At the DFT (r2SCAN) level, 3C-silicon carbide shows a formation energy of -0.3 eV per atom. In experiments on it, the formation enthalpy is -62.7 kJ/mol (3C, 298 K).
At the r2SCAN0 level, cuprous chromite (CuCrO$_2$) (R$\bar{3}$m) shows a bulk modulus of 184 GPa. Measurements on it find a bulk modulus of 156 GPa (delafossite, powder, 298 K, 3rd-order Birch-Murnaghan fit, high-pressure XRD).
According to PBE0, Rb3Sb2Br9 (P-3m1) has a computed least direct gap of 3.15 eV. In experiments on Rb3Sb2Br9 (P-3m1), the optical gap is 2.48 eV.
According to DFT (r2SCAN), double perovskite cesium sodium iron chloride has a volume of 28 Å³ per atom. When it is measured, the volume is 27.64 Å³/atom (300 K, diffraction).
At the rVV10 level, perovskite potassium trifluorozincate (Pm$\bar{3}$m) shows a formation energy of -2.7 eV per atom.
According to AM05, NaBrO3 (P2_13) has a bulk modulus of 23 GPa. In the lab, it shows a bulk modulus of 29.71 GPa (cubic, single crystal, 300 K, Hill average of single-crystal constants, adiabatic, ultrasonic pulse).
According to BEEF-vdW, Bi2Ga4O9 (Pbam) has a bulk modulus of 82 GPa. In experiments on it, the bulk modulus is 102 GPa (synchrotron powder XRD in diamond anvil cell).
According to RPBE, Ba(IO3)2·H2O (C2/c) has a computed least direct gap of 3.96 eV.
According to r2SCAN, at 300 K with vibrations, C (Fd-3m) has a volume of 6 Å³ per atom. Measurements on C (Fd-3m) find a volume of 5.67 Å³/atom (diffraction).
According to r2SCAN+D3, face-centered cubic platinum has an isotropic shear modulus of 55.5 GPa, an isotropic Young's modulus of 156 GPa, an isotropic Poisson's ratio of 0.409, an elastic constant C11 of 348 GPa, an elastic constant C12 of 254 GPa and an elastic constant C13 of 254 GPa. When Pt (Fm-3m) is measured, the shear modulus is 60.8 GPa (fcc (A1)), the Young's modulus is 172 GPa (293 K), the Poisson's ratio is 0.39 (298 K, annealed), the C11 is 346.7 GPa (single crystal, 300 K) and the C12 is 250.7 GPa (single crystal, 300 K).
According to PBE+D3, YbFe2O4 (R-3m) (remark: D3 may have made this false) has a volume of 12 Å³ per atom. Experimentally, YbFe2O4 (R-3m) has a volume of 12.33 Å³/atom (diffraction).
At the DFT (r2SCAN) level, tetragonal KO2 (I4/mmm) shows a formation energy of -0.9 eV per atom. Experimentally, KO2 (I4/mmm) has a formation enthalpy of -284.9 kJ/mol (298.15 K, National Bureau of Standards evaluation of measured thermochemical data).
At the r2SCAN+D4 level, A15 Mo3Si (Pm-3n) shows a formation energy of -0.4 eV per atom. When it is measured, the formation enthalpy is -116.3 kJ/mol (cubic, 298 K).
According to r2SCAN+D4, Ca2ZnSi2O7 (P-421m) has a lattice constant a of 7.786 Å and a lattice constant c of 4.975 Å. When it is measured, a = 7.87, c = 5.01 Å (melilite type, tetragonal).
At the DD-RSH-CAM with spin-orbit coupling level, CdP4 (P21/c) (on the r2SCAN structure) shows a computed least direct gap of 1.17 eV. Experimentally, it has a band gap of 0.91 eV.
According to HSE06+D3, γ-CuBr (F-43m) has a computed band gap of 2.2 eV. In experiments on it, the band gap is 2.94 eV (298 K).
At the hybrid DFT (HSE06) level, RbBi2 (Fd-3m) shows a formation energy of -0.3 eV per atom.
According to r2SCANh, Cs$_2$ZnGe$_3$S$_8$ (P2$_1$/c) (remark: it relaxed far from the starting structure) has a computed band gap of 3.3 eV. As measured, Cs2ZnGe3S8 (phase not stated) has a band gap of 3.32 eV.
At the mBJ level, RbTbSe$_2$ (R$\bar{3}$m) (cell and ions relaxed in r2SCAN+rVV10) (remark: 4f levels left out) shows a computed least direct gap of 3.50 eV.
According to DFT (r2SCAN), cubic sodium chlorate (geometry optimized at the r²SCAN-D4 level) has an electronic permittivity of 2.34. Experiment gives it an electronic permittivity of 2.26 (square of refractive index, labelled sodium D line).
At the HSE06+D3 level, orthorhombic germanium(IV) sulfide (Fdd2) shows a lattice constant a of 11.674 Å, a lattice constant b of 22.305 Å and a lattice constant c of 6.781 Å. Experiment gives it a = 11.66, b = 22.34, c = 6.86 Å (diffraction, on the paper's own axes).
According to rVV10, antifluorite K2O (Fm-3m) has a lattice constant a of 6.400 Å. As measured, it has a = 6.453 Å (fluorite or antifluorite).
According to PBE0, sodium trititanate (Na$_2$Ti$_3$O$_7$) (P2$_1$/m) has a volume of 12 Å³ per atom. In experiments on Na2Ti3O7 (P21/m), the volume is 12.16 Å³/atom (diffraction).
According to rev-vdW-DF2, molybdenum tribromide (MoBr$_3$) (Pmmn) has a spin moment of Mo of 1.50 μB.
According to r2SCAN+rVV10, beta-K3AlF6 (I4/m) has a formation energy of -3.5 eV per atom. In the lab, K3AlF6 (I41/a) shows a formation enthalpy of -3330 kJ/mol (298 K, thermochemical tables).
At the BLYP level, blue gold (AuIn$_2$) shows a lattice constant a of 6.940 Å. Experimentally, it has a = 6.52 Å (fluorite, 298 K).
At the r2SCANh level, wurtzite BeO (P63mc) shows a computed band gap of 9.6 eV. Experiment gives it a band gap of 10.6 eV (wurtzite).
At the G₀W₀@HSE06 level, zinc-blende aluminum arsenide (single point on the r2SCAN geometry) shows a computed least direct gap of 3.32 eV. Experiment gives it a smallest direct gap of 2.95 eV (cubic).
At the DFT (r2SCAN) level, MnV$_2$O$_4$ (Fd$\bar{3}$m) shows a formation energy of -2.5 eV per atom.
According to HSEsol, Ba$_2$B$_6$O$_9$(OH)$_4$ (P2$_1$) has a lattice constant a of 6.766 Å, a lattice constant b of 8.649 Å, a lattice constant c of 8.402 Å and a cell angle β of 100.81 degrees.
According to revPBE+D3, EuRu$_4$Sb$_{12}$ (Im$\bar{3}$) has a lattice constant a of 9.229 Å. Experiment gives it a = 9.282 Å (filled skutterudite).
According to vdW-DF-cx, gallium(III) chloride (GaCl$_3$) (C2/m) has a lattice constant a of 12.127 Å, a lattice constant b of 6.945 Å, a lattice constant c of 7.142 Å and a cell angle β of 126.23 degrees.